monoclinic SrHI3O9 in P2_1/c was studied in r²SCAN, corrected for spin-orbit coupling, where its formation energy equals -0.9 eV/atom.

Within PBE0, orthorhombic cesium tin iodide (CsSnI3) in Pnma (remark: it relaxed far from the starting structure) is found to have a formation energy of -1.0 eV/atom.

Within r²SCAN, corrected for spin-orbit coupling, cubic CaFe4Sb12 in Im-3 is found to have a formation energy of -0.1 eV/atom.

Experiment gives Mg2Ge (Fm-3m) a formation enthalpy of -103 kJ/mol (least negative of the published measurements). Within HSE06+D3, antifluorite Mg2Ge in Fm-3m is found to have a formation energy of -0.3 eV/atom.